[DFT-HSE06] BrKO₃Sb₂ [R3m]: computed band gap = 3.95 eV
[DFT-r2SCAN] CuO₃Pa [C2/m]: volume = 17.3 Å³ per atom
[DFT-r2SCAN] Cu₅S₄Sc [C2/m]: volume = 16.1 Å³ per atom
[DFT-r2SCAN] B₈HfY [Cmmm]: density = 6.10 g/cm³, energy above competing phases = 169 meV/atom, cohesive energy = 6.49 eV/atom, states at Fermi level = 0.15 per eV per atom
[r²SCAN+U] ClFe₂O₄P [Fddd]: magnetic moment = 0.00 μB per atom
[DFT-r2SCAN] Li3DyS3 [Pm]: formation energy = -1.83 eV per atom
[DFT-PBE] AlNaRb₂Sb₂ [Ibam]: density = 3.61 g/cm³, energy above competing phases = -92 meV/atom, cohesive energy = 2.38 eV/atom
[DFT-r2SCAN] Li2Mn3CuP3 [Pmmn]: density = 3.98 g/cm³, energy above competing phases = 14 meV/atom, cohesive energy = 3.61 eV/atom
[DFT-r2SCAN] Ti3Pd5 [P4/mmm]: bulk modulus = 177 GPa
[DD-RSH-CAM with spin-orbit coupling] Cl₄NaTl₃ [Pm3̄m]: computed band gap = 3.41 eV
[r²SCAN+rVV10] cobalt oxide hydroxide (CoO₂H) [C2/m], no spin: density = 5.07 g/cm³, cohesive energy = 4.54 eV/atom; vs measured: CoO2H (NaHF2 type, R-3m): density 4.92 g/cm³ (X-ray density, X-ray powder diffraction)
[DFT-PBE] CdMoTeO6 [P-421m]: magnetic moment = 0.00 μB per atom
[DFT-HSE06] lead indium tantalate (Pb₂InTaO₆) [Fm3̄m]: magnetic moment = 0.00 μB per atom
[r²SCAN+rVV10] K₂NiO₂ [I4/mmm]: shear modulus = 17 GPa, Young's modulus = 44 GPa
[DFT-r2SCAN] Bi₅HfLa₃ [P6₃/mcm]: volume = 30.7 Å³ per atom; vs measured: volume 29.77 Å³/atom (293 K, diffraction)
[GW (G₀W₀@r²SCAN)] rhombohedral BaTiO3 [R3m]: computed band gap = 4.25 eV; vs measured: BaTiO3 (P4mm): band gap 3.23 eV
[DFT-HSE06] HgPt2I6 [C2/c]: computed band gap = 2.01 eV
[DD-r²SCANH with spin-orbit coupling] BrLaSe [P2₁/c]: computed band gap = 3.79 eV
[r²SCAN+D4] Cl₃O₂Sb [C2/c]: magnetic moment = 0.00 μB per atom
[DFT-r2SCAN] NaPb₂Tl [P4/mmm]: magnetic moment = 0.00 μB per atom
[DFT-r2SCAN] Ag₂BaS₂ [I4/mmm]: computed least direct gap = 1.49 eV
[DFT-r2SCAN] HfOsP [P6̄2m]: magnetic moment = 0.00 μB per atom
[DFT-HSE06] 1T-Lu2CCl2 [P-3m1]: computed least direct gap = 1.82 eV
[DFT-r2SCAN] CoHTi [Pmma]: formation energy = -0.39 eV per atom
[DFT-r2SCAN] Bi₂Li₂Na₃Pd [P4̄m2]: density = 5.90 g/cm³, energy above competing phases = 100 meV/atom, cohesive energy = 2.31 eV/atom, states at Fermi level = 0.40 per eV per atom
[DFT-r2SCAN] CuHf₂Rh [Fm3̄m]: density = 12.75 g/cm³, cohesive energy = 6.00 eV/atom, states at Fermi level = 0.73 per eV per atom
[DFT-r2SCAN] CuScSi₂ [P4/nmm]: volume = 15.5 Å³ per atom
[DFT-r2SCAN] LaLiS₂ [R3̄m]: magnetic moment = 0.00 μB per atom
[DFT-r2SCAN] HfMn₃PdRh₃ [R3m]: largest atomic moment = 4.07 μB, magnetisation = 1.36 T, size of the spin polarisation at Fermi level = 36 %, lead of parallel spins over the best other order = 15.3 meV per magnetic atom
[DFT-r2SCAN] Co₂FeMn [P4/mmm]: formation energy = -0.20 eV per atom
[DFT-r2SCAN] MnNbO₄ [I4₁md]: density = 5.27 g/cm³, cohesive energy = 6.05 eV/atom; vs measured: MnNbO4 (rutile, P42/mnm): density 5.02 g/cm³ (293 K, pycnometry)
[DFT-PBE] CsNb3Sb5 [P6/mmm]: formation energy = -0.30 eV per atom